ordered Ge0.5Sn0.5SSe, sheet by PBE => mean distance to the nearest neighbour 2.527 Å, height between the outermost atoms 3.123 Å, lattice constant a 3.666 Å, lattice constant b 6.341 Å, mean distance from the Ge site to its 6 nearest neighbours 2.549 Å
ordered Mg0.25Zn0.75O [P-43m] by PBE => formation energy -1.71 eV/atom
Pt3TeS2Se3, sheet by rSCAN => calculated band gap 1.59 eV
HfZr3Se8 [P-43m], at 2 GPa by LDA => calculated smallest direct gap 0.345 eV
WReSe4, sheet by LDA => work function 4.43 eV
RbAu3NI [P3m1] by PBEsol => volume 28.3 Å³/atom
WNbSSe3 [P3m1], (0001) biaxial strain, ε = +1% by LDA => density of states within about 0.2 eV of the Fermi level 0.463 states/eV per atom
HfWO4 [Cmmm] by PBE => volume 12.2 Å³/atom
PbHgSTe [P3m1] by PBE+D3(BJ) => calculated band gap 0.00 eV
BiMn [P6_3/mmc] by LDA (remark: doubtful) => density of states within about 0.2 eV of the Fermi level 0.784 states/eV per atom
MoHfS4, sheet by PBEsol => work function 6.16 eV
ordered AlP0.25As0.5Sb0.25 [Pmm2] by PBEsol => lattice constant a 4.068 Å, lattice constant b 4.069 Å, lattice constant c 11.47 Å, density 3.589 g/cm³, mean distance to the nearest neighbour 2.466 Å
α-TiNBr [Pmmn], -4.5% uniaxial strain along [001] by PBE+D3(BJ) => lowest optical phonon at the zone centre (negative if imaginary) 79.36 cm⁻¹
ZnK4As2 [R-3m] by revPBE => volume 38.3 Å³/atom [measured: volume 36.67 Å³/atom (293 K, diffraction)]
Sn2GePb [P3m1], -2% [0001] uniaxial strain by PBEsol => density of states within about 0.2 eV of the Fermi level 0.186 states/eV per atom, mean Fermi velocity 3.840 10⁵ m/s, uniaxial stress, positive in tension -1.377 GPa
L12 Pd3Fe by LDA => density of states within about 0.2 eV of the Fermi level 0.972 states/eV per atom, mean Fermi velocity 2.860 10⁵ m/s, spin polarisation near the Fermi level -48.86 %, largest spin moment on one atom 3.164 μB [measured: ordered moment 3 μB (for Fe, neutron diffraction)]